Computed values

tetragonal Sc3CoIn2 in #123 / GGA-PBEsol / DOS within ~0.4 eV of E_F 0.643 states/eV per atom / spin polarization around the Fermi energy -7.42 % / highest spin moment of any atom 0.720 Bohr magnetons
hexagonal CsVI3 in #194, (10-10) surface, thickness t = 6.9 Å / HSE12 (remark: not the ground state) / theoretical band gap 4.22 eV
tetragonal LaIr4Ge6 in #121, (0 0 1) surface, thickness t = 4.5 Å / r2SCAN+SOC / work function 4.89 eV
Ba4Ti4P7N in I-42m / r2SCAN meta-GGA / average volume per atom 24.3 Å3/atom
tetragonal BaFe2C2 in #139, neutral interstitial Fe (Fe_{i}), periodic cell with 25 atoms / GGA-PBEsol / greatest distance moved by any host atom 0.446 Å
monoclinic Mg2Zn4S5Se in #8, neutral vacant S site (Va_{S}) (site 5 of 5), 36-atom host supercell, chemical potentials taken from the elemental phases / HSE06 hybrid DFT / defect formation energy 4.00 eV
monoclinic Nb5V in #12, (1 0 0) surface, thickness t = 4.8 Å / r2SCAN+SOC / DOS within ~0.2 eV of E_F 0.722 states/eV per atom
cubic Nb15Rh in #221, Sc-on-Nb substitution (Sc_{Nb}) (site 4 of 4), substitution level 1/30 / r2SCAN meta-GGA / DOS within ~0.4 eV of E_F 1.126 states/eV per atom
monazite-type strontium selenate, (0 0 1) surface, thickness t = 10.4 Å / HSE06 hybrid DFT / E_vac − E_CBM 2.81 eV
orthorhombic RuFeP2 in #26 / GGA-PBEsol / average volume per atom 12.0 Å3/atom
triclinic InGa2As3 in #1, Pb-on-In substitution (Pb_{In}), substitution level 1/6 / DFT-LDA / theoretical gap between the highest occupied and lowest unoccupied levels 0.000 eV
MnRh3Ga2 in P-3m1, neutral Mn-on-Rh antisite (next to 6 Ga and 2 Mn), 36-atom cell, from the pure elements / HSE06 hybrid DFT (remark: doubtful: it includes the strain energy of another functional's geometry) / defect formation energy 1.67 eV
rhombohedral Sc4RhPt2Pd in #166, Al-on-Pt substitution (Al_{Pt}), substitution level 1/8 / HSE06 hybrid DFT / substitution energy E_sub 1.81 eV
orthorhombic nickel germanide in #62 / GGA-PBEsol / average volume per atom 13.1 Å3/atom; vs measured: volume = 13.40 Å³/atom (diffraction)
tetragonal ordered In0.2Al0.8Sb in #82, (1 0 0) surface, thickness t = 19.7 Å / r2SCAN meta-GGA / ionisation energy 4.92 eV
tetragonal Mg2Zn2Al in #127, (1 0 0) surface, thickness t = 16.5 Å / HSEsol / theoretical band gap 0.00 eV
monoclinic Ca2Ir2InSn3 in #8 / GGA-PBEsol / min. optical phonon freq. at Γ (imag. as negative) 75.72 cm-1
δ-lithium aluminum oxide, neutral vacant O site (Va_{O}), 40-atom host supercell, chemical potentials taken from the elemental phases / revTPSS (remark: doubtful: it includes the strain energy of another functional's geometry) / defect formation energy 6.90 eV
monoclinic InB4Sb5 in #8, neutral vacant Sb site (Va_{Sb}) (next to 2 B), 30-atom host supercell, chemical potentials taken from the elemental phases / GGA-PBEsol / defect formation energy 0.62 eV
NbMo2Si6 in C222, Hf substituting for Mo, 1 in 8 / optB88-vdW (remark: doubtful: it includes the strain energy of another functional's geometry) / substitution energy E_sub -0.41 eV
hexagonal ditantalum nitride in #162, Ge-on-Ta substitution (Ge_{Ta}), substitution level 1/18 / PET-MAD-S 1.6 (machine-learned potential) / substitution energy E_sub 3.03 eV
tetragonal RhAl8 in #139, (1 0 0) surface, thickness t = 8.4 Å / HSE06 hybrid DFT / theoretical band gap 0.00 eV
orthorhombic ScCuSnSe2Te in #63 / PET-OMat-S (machine-learned potential) (remark: without LO-TO splitting) / maximum zone-center phonon frequency (no LO-TO splitting) 231 cm-1
hexagonal YPd2Si in #194, (10-10) surface, thickness t = 3.7 Å / SCAN+rVV10 (remark: doubtful: it includes the strain energy of another functional's geometry) / surface energy 2.03 J/m²
MgAl2Se4, 2D sheet / GGA-PBEsol / E_vac − E_CBM 3.64 eV
tetragonal BaSr2Ca3 in #123 / r2SCAN-L / DOS within ~0.4 eV of E_F 1.500 states/eV per atom
L21 ScCu2Ga, (1 1 0) surface, thickness t = 6.5 Å / HSE06 hybrid DFT / theoretical band gap 0.00 eV
orthorhombic Cs3AuGe4 in #59, (1 0 0) surface, thickness t = 14.2 Å / HSE06 hybrid DFT / ionisation energy 2.73 eV
monoclinic Na4GaI5 in #12, (1 0 0) surface, thickness t = 6.6 Å / MS1 / theoretical E_g^dir 2.981 eV
rhombohedral Ca2HgI4 in #166, neutral Ca-on-I antisite defect (Ca_{I}) (site 1 of 2), periodic cell with 28 atoms / r2SCAN+rVV10 / theoretical gap between the highest occupied and lowest unoccupied levels 0.000 eV
tetragonal Ir3Rh in #139, (1 0 0) surface, thickness t = 3.8 Å / r2SCAN meta-GGA / DOS within ~0.2 eV of E_F 1.860 states/eV per atom
Cd5Hg3Se6Te2 in P1, neutral Cd vacancy (site 4 of 5), 32-atom cell, from the pure elements / AM05 (remark: doubtful: it includes the strain energy of another functional's geometry) / defect formation energy 2.81 eV